Computed values

1. MgIn2S4 (Fd-3m): r2SCAN+rVV10 average volume per atom 22 Å3/atom; vs experimental value: volume = 21.80 Å³/atom (diffraction)
2. MgIn5S8 (R-3m): r2SCAN average volume per atom 23 Å3/atom
3. KReO4 (I41/a, #88): r2SCAN average volume per atom 17 Å3/atom; vs experimental value: volume = 16.92 Å³/atom (diffraction)
4. Ba5Cr5O14 (P-3m1, #164): r2SCAN average volume per atom 14 Å3/atom
5. Sr2GaTaO6 (I4/m, #87): PBE0 average volume per atom 12 Å3/atom; vs experimental value: volume = 12.27 Å³/atom (298 K, diffraction)
6. BaCuSn2 (Cmcm, #63): PBEsol average volume per atom 26 Å3/atom
7. B-Ta2O5 (C2/c, #15), no spin: r2SCAN average volume per atom 12 Å3/atom; vs experimental value: Ta2O5 (Pmmm): volume = 12.73 Å³/atom (diffraction)
8. BaHg2Tl (Pnma, #62), no spin: r2SCAN average volume per atom 32 Å3/atom
9. GaSb2Te (P4/mmm, #123): r2SCAN+rVV10 average volume per atom 27 Å3/atom
10. CsCeSiSe4 (P212121, #19): r2SCAN average volume per atom 32 Å3/atom
11. ScTeBr (Pmmn): r2SCAN average volume per atom 32 Å3/atom
12. Mg2In2S5 (P-3m1): r2SCAN average volume per atom 23 Å3/atom
13. NaTl3Th2Te6 (C2/m, #12): r2SCAN+rVV10 average volume per atom 36 Å3/atom
14. BaCu3Ge2 (P6/mmm, #191): r2SCAN average volume per atom 19 Å3/atom
15. Y2Te3 (Fddd, #70): HSE06 average volume per atom 35 Å3/atom
16. Ni3GeS (Pnma): r2SCAN+rVV10 average volume per atom 13 Å3/atom
17. InGeCl3 (R3c): r2SCAN average volume per atom 31 Å3/atom
18. Ag2SiSe3 (Cc, #9): r2SCAN average volume per atom 24 Å3/atom
19. Y3Cu2Ga9 (Immm, #71): r2SCAN average volume per atom 18 Å3/atom
20. Bi2In2Se5 (P3m1, #156): r2SCAN+rVV10 average volume per atom 29 Å3/atom
21. LuSb3O6 (R-3, #148): r2SCAN average volume per atom 16 Å3/atom
22. K2Ti4O9 (C2/m, #12): r2SCAN average volume per atom 13 Å3/atom
23. Sc6GeS3 (P21/m, #11): r2SCAN average volume per atom 20 Å3/atom
24. Sb2TeBr (R-3m, #166): HSEsol average volume per atom 32 Å3/atom